DFT results

compound	space group	case	experiment	theory	remark	calculated smallest direct gap [eV]
ordered Ga0.2Al0.8P0.6As0.4	No. 44	(100) face, 7.9 Å film	-	HSE06@PBE	-	2.064
CuPt-ordered Ga0.5Al0.5As	-	-	-	r²SCAN	-	1.110
diamond (carbon)	-	(110) face, 7.5 Å film, hydrogen-capped	bulk C (Fd-3m): smallest direct gap 7.3 eV (ultraviolet reflectance with Kramers-Kronig analysis)	GGA-PBE	-	2.163
BN	P-6m2	-	BN (hexagonal (h-BN), P63/mmc): smallest direct gap 6.4 eV (film, 300 K, photocurrent spectroscopy)	HSE	-	5.842
hexagonal gallium(II) sulfide	-	-	smallest direct gap 2.79 eV (powder, diffuse reflectance)	PBEsol+D3	-	1.568
platinum disulfide	No. 164	2D form, 2 layers	-	HSE	-	1.966
Y3AlN4	R-3m	(11-20) surface, 5.0 Å film	-	HSEsol	-	0.902
indium nitride	No. 216	-	band gap 0.61 eV (zincblende, direct)	HSE	-	0.388
Zn2CdTe3	No. 156	(11-20) face, 6.7 Å film	-	HSE06@PBE	-	2.347
ordered AlP0.4As0.6	No. 8	(010) face, 5.9 Å film	-	GGA-PBEsol	-	0.510
In3PSb2	P3m1	(11-20) surface, 6.8 Å film	-	PBE+D3	-	0.680
Be2MgAs2	No. 164	(11-20) face, 11.3 Å film	-	HSE06@PBE	-	1.460
silicon-I	-	(001) face, 4.1 Å film, hydrogen-capped	Si (Fd-3m): smallest direct gap 3.29 eV (at 300 K, by electroreflectance, on a single crystal)	SCAN	-	2.824
In2PBr	No. 31	-	-	PBE+rVV10L	doubtful: the k-points may have missed a band edge, or a crossing of bands	0.895
3R-tungsten disulfide	No. 160	2D form, 3 layers	bulk WS2 (3R, R3m): smallest direct gap 2.06 eV (77 K, A exciton transition energy, exciton binding not added)	rev-vdW-DF2	-	1.769
ordered WS0.5Se1.5	No. 12	2D form, 2 layers	-	HSE06@PBE	-	1.982
Hg4CdSeTe4	R3m	(11-20) surface, 6.8 Å film	-	PBE+D3(BJ)	-	1.240
tin monosulfide	No. 62	(110) face, 9.4 Å film	bulk SnS (orthorhombic, Pnma): smallest direct gap 1.3 eV (approximate)	GLLB-SC	-	1.393
ordered HgSe0.5Te0.5	No. 156	(11-20) face, 9.1 Å film	-	HSE	-	1.331
zinc blende gallium arsenide	No. 216	(110) face, 6.0 Å film	bulk GaAs (cubic, F-43m): band gap 1.4 eV (298 K)	PBEsol+D3(BJ)	-	0.831
polar orthorhombic zirconium dioxide	-	(100) face, 10.6 Å film	bulk ZrO2 (monoclinic, P21/c): smallest direct gap 5.3 eV (electron energy loss spectroscopy)	HSE	doubtful: the cells may differ in a second way, such as a distortion that only some of them made, so their differences needn't come from the stated change	5.263
MoSeTe	P-3m1	-	-	rSCAN	-	1.282
monoclinic GaAlO3	C2/m	-	GaAlO3 (alloy, R-3c): band gap 6.45 eV (film, XPS energy-loss onset)	GGA-PBEsol	-	3.216
wurtzite aluminum antimonide	-	(11-20) face, 13.0 Å film	bulk AlSb (F-43m): smallest direct gap 2.32 eV	HSE06@PBE	-	1.806